According to rev-vdW-DF2, AlBP2 in Pmm2 has an orientationally averaged effective hole mass (harmonic average) of 0.515 m0.
At the LDA level, orthorhombic TiHfZrSr3O9 in Amm2 shows an orientationally averaged effective hole mass (harmonic average) of 1.339 m0.
According to PBEsol, triclinic ordered MgSn0.5Si0.25Ge0.25N2 in P1 (remark: doubtful) has an orientationally averaged effective hole mass (harmonic average) of 0.618 m0.
At the TPSS level, monoclinic TiZr2GeO8 in Cm (biaxially strained by +2% in the (100) plane) (remark: doubtful) shows an orientationally averaged effective hole mass (harmonic average) of 6.638 m0.
According to PBE, monoclinic GeC2O6 in C2 has an orientationally averaged effective hole mass (harmonic average) of 2.059 m0, a Voigt–Reuss–Hill shear modulus of 75.22 GPa, a VRH Young's modulus of 187.0 GPa, a VRH Poisson's ratio of 0.243 and an aggregate compressional wave velocity VP of 7.605 km/s.
At the PBEsol level, tetragonal Sn3ZrO6 in P4/mmm shows an orientationally averaged effective hole mass (harmonic average) of 0.394 m0.
At the GFN1-xTB (tight binding) level, monoclinic ordered W0.25Mo0.75S1.5Se0.5 in Cm (biaxially strained by +1.5% in the (100) plane) (remark: doubtful: it relaxed to a cell whose proportions differ from the given one's by over 8%) shows an orientationally averaged effective hole mass (harmonic average) of 0.855 m0, a strain energy of 4.756 meV/atom and an average in-plane stress (σxx + σyy)/2 (tensile > 0) of 2.723 GPa.
According to r2SCAN, monoclinic Al2In2S5O in C2 (+1% [100] uniaxial strain) has an orientationally averaged effective hole mass (harmonic average) of 0.666 m0, a strain energy of 0.562 meV/atom and a stress along the uniaxial loading direction (positive for tension) of 0.994 GPa.
According to PBE, tetragonal MnO2 in P4_2nm (biaxially strained by -3% in the (001) plane) has an orientationally averaged effective hole mass (harmonic average) of 2.063 m0, a largest single-site spin moment (m_max) of 2.503 μ_B and an average in-plane stress (σxx + σyy)/2 (tensile > 0) of -12.17 GPa. When unstrained MnO2 (rutile, P42/mnm) is measured, the ordered moment is 2.34 μB (for Mn, neutron scattering).
According to PBEsol, monoclinic GeSi2O6 in C2/c has an orientationally averaged effective hole mass (harmonic average) of 2.287 m0.
According to LDA, monoclinic B3Ta3N8 in Pm (remark: doubtful) has an orientationally averaged effective hole mass (harmonic average) of 1.050 m0.
At the PBE level, InSc2BN4 in Cm shows an orientationally averaged effective hole mass (harmonic average) of 0.955 m0.
According to PBE+D3(BJ), orthorhombic Cu2CsBr3 in Cmcm has an orientationally averaged effective hole mass (harmonic average) of 1.937 m0.
According to r²SCAN+rVV10, BaO in P4/nmm (remark: doubtful) has an orientationally averaged effective hole mass (harmonic average) of 1.637 m0.
According to PBE, monoclinic ordered Na0.25Li0.75H2N in C2 (at p = 1.5 GPa) (remark: doubtful) has an orientationally averaged effective hole mass (harmonic average) of 3.120 m0.
According to r2SCAN, YGa2AlN4 in R3m (remark: doubtful) has an orientationally averaged effective hole mass (harmonic average) of 0.581 m0.
At the r2SCAN level, tetragonal Pb2RbTlI6 in P4/mmm shows an orientationally averaged effective hole mass (harmonic average) of 0.167 m0.
At the PBE+D3(BJ) level, hexagonal ordered In0.5Ga0.5Se in P-6m2 (biaxially strained by -0.8% in the (0001) plane) shows an orientationally averaged effective hole mass (harmonic average) of 0.200 m0, a strain energy of 1.057 meV/atom and an average in-plane stress (σxx + σyy)/2 (tensile > 0) of -0.739 GPa.
According to RPBE, orthorhombic MgSiN2 in Pna2_1 ((010)-plane biaxial strain: +2%, cell clamped out of plane) has an orientationally averaged effective hole mass (harmonic average) of 1.465 m0.
According to GLLB-SC, rhombohedral ordered Mg0.5Zn0.5HfO3 in R3 (biaxially strained by -2.4% in the (0001) plane) (remark: doubtful) has an orientationally averaged effective hole mass (harmonic average) of 2.212 m0.
At the PW91 level, monoclinic Pt2SnTiS8 in C2/m shows an orientationally averaged effective hole mass (harmonic average) of 0.872 m0.
According to RPBE, tetragonal InY2N3 in I4/mmm has an orientationally averaged effective hole mass (harmonic average) of 0.368 m0.
According to PBEsol, Pb2TiSnO6 in P4/mmm has an orientationally averaged effective hole mass (harmonic average) of 0.471 m0.
At the PBEsol level, GaScIn2N4 in Cm shows an orientationally averaged effective hole mass (harmonic average) of 0.519 m0.
At the PBE level, tetragonal ordered Zr0.75Hf0.25O2 in P4/mmm (remark: doubtful) shows an orientationally averaged effective hole mass (harmonic average) of 0.715 m0.
According to GFN1-xTB (tight binding), B2NP in Pmm2 (at 0.5 GPa) (remark: doubtful) has an orientationally averaged effective hole mass (harmonic average) of 0.808 m0.
At the PBEsol level, monoclinic Al4YInN6 in Cm (remark: doubtful) shows an orientationally averaged effective hole mass (harmonic average) of 1.633 m0.
According to PBEsol+U, tetragonal ordered Mg0.6Zn0.4O in I4/mmm (remark: doubtful) has an orientationally averaged effective hole mass (harmonic average) of 0.949 m0.
According to PW91, trigonal ordered In0.5Sc0.5N in P3m1 (using the InGaN2 cell parameters) has an orientationally averaged effective hole mass (harmonic average) of 0.496 m0.
At the PBEsol level, InGaAl2N4 in P-42m (+4.5% shear strain between [110] and [001]) shows an orientationally averaged effective hole mass (harmonic average) of 0.493 m0, a strain energy of 9.853 meV/atom and a τ of 5.941 GPa.
At the PBE+D3(BJ) level, SnSeS in P1 (-0.5% biaxial strain in the (001) plane) shows an orientationally averaged effective hole mass (harmonic average) of 0.640 m0, a strain energy of 0.490 meV/atom and an average in-plane stress (σxx + σyy)/2 (tensile > 0) of -0.647 GPa.
At the PBEsol level, YAlO3 in Pnma (+2% uniaxial strain along [001], other dimensions held) shows an orientationally averaged effective hole mass (harmonic average) of 0.980 m0, a strain energy of 4.283 meV/atom and a stress along the uniaxial loading direction (positive for tension) of 7.138 GPa.